Calculated properties

Q: What does HSEsol give for Ge1 Ti1 [F4̄3m, cubic] (remark: doubtful: the step to a band edge, which was taken from another method's bands, may not hold here)?
A: The computed band gap is 0.66 eV.

Q: What does HSE give for In2 P1 Sb1 [P3m1, trigonal] (on the lattice of In2AsSb)?
A: The computed band gap is 0.00 eV.

When unstrained PdSeS (alloy, Pbca) is measured, the band gap is 0.65 eV.
Q: What does DFT-LDA give for PdSeS [Pca21] (+1.5% biaxial strain in the (010) plane)?
A: The computed band gap is 0.00 eV.

When As1 Hg3 I1 Se4 (P63mc) is measured, the band gap is 2.13 eV (optical absorption).
Task: estimate the HSE06@PBE result for As1 Hg3 I1 Se4 [P6₃mc, hexagonal].
Answer: computed band gap 1.88 eV

Task: estimate the r²SCAN result for Al1 As2 Bi2 Ga1 In2 [Pmm2, orthorhombic] (on the lattice of AlIn2GaAs2Sb2).
Answer: computed band gap 0.00 eV

Task: estimate the GGA-PBE result for As4 Ba3 Zn2 [C2/m, monoclinic].
Answer: computed band gap 0.00 eV

Task: estimate the GGA-PBEsol result for Mg4VN4 [P-43m] (-1.2% biaxial strain in the (001) plane).
Answer: computed band gap 0.00 eV

Experiment gives unstrained LiGaO2 (Pna21) a band gap of 5.2 eV.
Q: What does HSE06@PBE give for lithium gallate [P4/mmm, tetragonal] (+1.6% uniaxial strain along [001], other dimensions held)?
A: The computed band gap is 2.89 eV.

Task: estimate the r2SCAN0 result for La1 Lu1 O7 Zr2 [Imma, orthorhombic].
Answer: computed band gap 5.70 eV

Q: What does r²SCAN give for 2H-AuAlO₂?
A: The computed band gap is 0.99 eV.

Q: What does SCAN give for AgPbAlAs2 [Pmmm]?
A: The computed band gap is 0.00 eV.

Q: What does rev-vdW-DF2 give for Mo1 S3 Se1 W1 [P3m1, trigonal]?
A: The computed band gap is 0.75 eV.

Task: estimate the GGA-PBEsol result for Ga2 In1 N5 Sc2 [Immm, orthorhombic] (at 6 GPa).
Answer: computed band gap 1.25 eV

Q: What does r²SCAN give for Cr1 N2 Nb1 [P4/mmm, tetragonal]?
A: The computed band gap is 0.00 eV.

Task: estimate the revPBE result for Au1 Bi1 Cu2 [F4̄3m, cubic].
Answer: computed band gap 0.00 eV

Q: What does revTPSS give for YLuO3 [P3m1]?
A: The computed band gap is 4.32 eV.